GGA-PBEsol gives hexagonal Cu$_3$Mo (space group P6$_3$/mmc) a volume of 12.5 Å³/atom.

GGA-PBEsol predicts that cubic Cu$_2$Ta (space group Fd-3m) has a volume of 13.3 Å³/atom.

HISS predicts that cubic Al$_3$Ta (space group Fm-3m) has a volume of 16.1 Å³/atom. Experimentally, Al3Ta (I4/mmm) has a volume of 15.75 Å³/atom (293 K, diffraction).

SevenNet-l3i5 (machine-learned potential) predicts that tetragonal CoRh$_2$MgC (space group P4/mmm) has a volume of 12.7 Å³/atom.

GGA-PBEsol predicts that GaAlBSb3 (space group Cm) has a volume of 24.9 Å³/atom.

PET-OMat-S+D3(BJ) (machine-learned potential) gives zincblende GaN a volume of 11.5 Å³/atom. As measured, GaN (P63mc) has a volume of 11.52 Å³/atom (diffraction).

GGA-PBEsol gives tetragonal Hf$_3$Y$_4$ (space group I4/mmm) (+2% (001) biaxial strain) a volume of 26.6 Å³/atom.

PET-MAD-S 1.6 (machine-learned potential) gives LT-PtTiGe ([110] axis strained uniaxially by -0.75%) a volume of 17.5 Å³/atom.